Calculated properties

Calculations on Pb₃S₂Se (I4/mmm) with HSE06@PBE yield a calculated smallest direct gap of 0.729 eV. Calculations on Na₆LiAgS₄ (C2/m) (under biaxial strain of +2% in the (010) plane, other dimensions fixed) with HSE06@PBE yield a calculated smallest direct gap of 3.429 eV. With HSE06@PBE, we obtain for Mg₂Cd₂STe₃ (Pmm2) a calculated smallest direct gap of 1.871 eV. Calculations on Ga4InN5 (R-3m) (-1% biaxial strain in the (0001) plane) with HSEsol yield a calculated smallest direct gap of 2.236 eV. When Ga4InN5 (alloy, P63mc) is measured, the band gap is 2.58 eV (film, 51 nm, band-edge photoluminescence peak). With PBEsol, we obtain for alpha-cesium fluorosulfite (Pnma) ((001) in-plane biaxial strain of -3%) a calculated smallest direct gap of 4.598 eV. With GW (G0W0 from PBE), we obtain for InAlO3 (P63/mmc) (on the lattice of InGaO3) a calculated smallest direct gap of 3.813 eV. Calculations on orthorhombic-I hafnium oxide (Pbca) (under biaxial strain of +1.6% in the (001) plane, other dimensions fixed) with HSE06@PBE yield a calculated smallest direct gap of 5.841 eV. In experiments on unstrained HfO2 (phase not stated), the smallest direct gap is 5.9 eV. With PBE, we obtain for 2H-copper gallium oxide ((0001) in-plane biaxial strain of -1.5%) a calculated smallest direct gap of 1.521 eV. Measurements on CuGaO2 (Pna21) find an optical gap of 1.47 eV (at an unstated temperature, by diffuse reflectance, on a powder).